DFT results

## Nb1 Si8 Ta1 W2 in P1̄
LAK results
density of states within about 0.4 eV of the Fermi energy: 0.225 states/eV per atom

## Si6C4SnGe in P1
r2SCAN results
formation energy per atom: 0.3 eV/atom

## β-zirconium monosilicide in Cmcm, (010) facet, 19.8 Å thick film
LDA results
remark: doubtful: it includes the strain energy of another functional's geometry
surface energy per unit area: 2.4 J/m^2

## sinoite (disilicon dinitride oxide), S at the N position (S_N), substitution level 1/12
HSE06@PBE results
theoretical largest energy gap near the Fermi level: 3.105 eV
theoretical HOMO-LUMO energy gap ΔEHL: 2.016 eV
total spin magnetic moment of the cell: 1 μB
maximum local spin moment: 0.250 μB

## Ga5 W2, (100) slab, ca. 14 Å thick
r2SCAN+rVV10 results
workfunction: 4.7 eV

## hafnium silicate in Cmmm
PBEsol results
cell volume per atom: 10 Å3/atom
experiment: HfSiO4 (I41/amd): volume 10.73 Å³/atom (diffraction)

## Hf1 S4 Ti1 in Pc, (010) facet, 12.4 Å thick film
PBE results
electron affinity χ: 5.2 eV

## Al8P3As5 in Cm
LAK results
theoretical largest energy gap near the Fermi level: 2.140 eV
theoretical HOMO-LUMO energy gap ΔEHL: 2.140 eV

## Ag1 I6 Li1 Re1 in R3
HSE06@PBE results
magnetic moment per atom: 0.3 μB/atom

## Ge1 Sc2 Se1 Te3 in Imm2, (100) facet, 8.7 Å thick film
BLYP results
valence band maximum below the vacuum level: 4.3 eV

## BiSbTe3 in P2/m
PET-OMat-S+D3(BJ) (machine-learned potential) results
cell volume per atom: 33 Å3/atom

## C1 Hf1 N2 Ti2 in I4/mmm
PBEsol results
a: 3.101 angstrom
unit cell dimension c: 12.92 angstrom